With r²SCAN+rVV10, we obtain for Ag2CdSiTe3S in #8 a V/N of 28.4 Å3/atom.

Calculations on Sn2SiSe6 in #72 with G0W0@r²SCAN, before the exciton yield a calculated fundamental gap from G0W0 without electron–hole interaction of 2.28 eV.

Calculations on the (110) surface of SrTi2Nb2O6 in P4/mmm with r²SCAN yield an electron work function of 3.24 eV.

With r²SCAN, we obtain for cobalt monogermanide in #221 a calculated Eg of 0.00 eV. In the lab, CoGe (P213) shows a band gap of 0 eV (metallic, no gap).